Simulation summary

formula & symmetry & system & experimental value & functional & remark & result \\
\hline
hexagonal KZnP & P6$_{3}$/mmc, no. 194 & - & volume = 24.48 Å³/atom (diffraction) & DFT-HSE06 & - & volume 25 Å³/atom \\
hexagonal PtCdAg$_{2}$ & P$\bar{6}$m2, no. 187 & - & - & SevenNet-0 (machine-learned potential) & without LO-TO splitting & ω$_{max}$(Γ) 141 cm-1 \\
tetragonal SnMoO$_{4}$ & I4$_{1}$md, no. 109 & - & - & MACE-MPA-0 (machine-learned potential) & not the ground state & bulk elastic modulus 204 GPa \\
rhombohedral Ca$_{2}$Pd$_{3}$Si & R$\bar{3}$m, no. 166 & - & - & optPBE-vdW & - & ΔE$_{f}$ -0.8 eV/atom \\
rhombohedral Ba$_{2}$PCl & R$\bar{3}$m, no. 166 & - & - & PET-OMAD-S (machine-learned potential) & - & stiffness matrix element C44 17.57 GPa; Poisson's ratio ν$_{H}$ in the Hill approximation 0.272; v$_{L}$ (polycrystal) 3.485 km s⁻¹; polycrystalline shear wave velocity 1.950 km s⁻¹; Debye temperature Θ$_{D}$ from the average sound velocity 199.2 K \\
rhombohedral CaZn$_{3}$O$_{4}$ & R$\bar{3}$m, no. 166 & - & - & DFT-r2SCAN & - & electron band mass 0.27 m_e \\
B3 beryllium sulfide & - & - & - & HSE06+BSE & - & lowest dipole-allowed exciton energy 6.361 eV; refractive index n at 589 nm with electron-hole interaction 2.501 \\
CSi3 & P-6m2 & +2.25% biaxial strain in the (0001) plane, other dimensions held & - & GFN1-xTB (tight binding) & - & lowest optical phonon frequency at Γ (imaginary shown as negative) 90.17 cm-1 \\
tetragonal lanthanum vanadate & I4$_{1}$/a, no. 88 & input structure in space group I41/a & - & PET-OMAD-S (machine-learned potential) & - & lowest optical phonon frequency at Γ (imaginary shown as negative) 49.51 cm-1 \\
HfCd & P4/nmm & - & - & PET-OMAD-S (machine-learned potential) & - & volume 21 Å³/atom \\
rhombohedral Y$_{2}$NS & R3m, no. 160 & - & - & DFT-r2SCAN & - & volume 18 Å³/atom \\
InGaAsP & P-4m2 & - & - & DFT-PBEsol & without LO-TO splitting & ω$_{max}$(Γ) 339 cm-1 \\